Formula; Space group; System; Method; Remark; Result
K2SnSe2; P21/c; -; HSE; -; "calculated lowest direct bandgap 1.71 eV; calculated band gap with SOC 1.69 eV"
tetragonal Zn15Be16SnTe32; I-4m2, no. 119; -; HSE; -; magnetic moment 0.00 μB/atom
monoclinic C2F6; C2/m, no. 12; -; r²SCAN+rVV10; -; E_form -1.84 eV per atom
monoclinic Hf3CuGa3 (20-1) surface; C2/m, no. 12; -; r²SCAN; -; specific surface energy 1.66 J/m2
orthorhombic Nd2Co2Al; Immm, no. 71; -; r²SCAN; 4f moments left out; magnetic moment 0.47 μB/atom
monoclinic HfTeSe4; P2/m, no. 10; -; HSE; -; calculated VBM–CBM gap 1.13 eV
TmCuS2; Pnma; -; HSE; 4f levels left out; calculated lowest direct bandgap 2.74 eV
rhombohedral KCd4As3 (10-14) surface; R-3m, no. 166; -; r²SCAN; -; specific surface energy 0.34 J/m2
cubic ZnCr2O4 (100) surface; Fd-3m, no. 227; -; RPBE; -; "ΔE_COOH* (RPBE) -0.66 eV; ΔE_HCOO* (RPBE) -1.97 eV; COOH adsorption energy minus HCOO adsorption energy using the RPBE functional 1.308 eV"
double perovskite Ba2MnMoO6; Fm-3m, no. 225; neutral point defect V_{Mo}, Mo-rich conditions; r²SCAN+U; -; E_f 5.93 eV
rhombohedral Na3GdI3Br3; R3, no. 146; -; an estimate of Ce³⁺'s light (r²SCAN+U ΔSCF and a learned potential's force constants, scaled to measurement); -; estimated Ce³⁺ 5d→4f emission energy 3.27 eV
hexagonal Sc2AsSe (10-12) surface; P63/mmc, no. 194; -; GGA-PBEsol; -; electron work function 2.92 eV
PrOs2; P63/mmc; -; r²SCAN; -; E_form -0.06 eV per atom
monoclinic Y6Te5S (10-1) surface; C2/m, no. 12; -; r²SCAN; -; adsorption energy of the undissociated H2 molecule with the r²SCAN meta-GGA -0.17 eV
TiS; P-6m2; (11-20) surface; LDA; -; electron work function 3.87 eV
antiperovskite La3SnC (110) surface; -; -; r²SCAN+rVV10; perhaps lowered by a distortion; specific surface energy 0.99 J/m2
triclinic ErMoO4Br; P-1, no. 2; -; HSE; 4f levels left out; calculated lowest direct bandgap 3.27 eV
cubic LiMgPdSb; F-43m, no. 216; -; r²SCAN; -; "crystallographic density Dx 6.27 g/cm³; energy relative to competing phases 91 meV atom⁻¹; cohesive energy of the solid 3.09 eV per atom; density of states at the Fermi level 0.10 per eV per atom"
orthorhombic KCu2VSe4; Ama2, no. 40; -; HSE; -; calculated VBM–CBM gap 1.71 eV
tetragonal Cd5In2Se8; I-4m2, no. 119; -; r²SCAN+rVV10; -; "crystallographic density Dx 5.54 g/cm³; energy relative to competing phases 11 meV atom⁻¹; cohesive energy of the solid 2.95 eV per atom"
monoclinic Sb4O(NO3)(PO4)3 (001) surface; Cm, no. 8; -; r²SCAN+rVV10; -; specific surface energy 0.34 J/m2
orthorhombic LaAuO3; Pbcm, no. 57; neutral point defect V_{O}; GGA-PBEsol; -; vacancy-induced change in total magnetic moment 0.00 μ_B
wurtzite MgTe (10-10) surface; -; slab: large; the study of adsorption in HSE06+D4 (starting from r²SCAN's structures); -; H adsorption energy (HSE06+D4) 1.69 eV
hexagonal Lu2Co12P7; P-6, no. 174; -; r²SCAN; -; E_form -0.72 eV per atom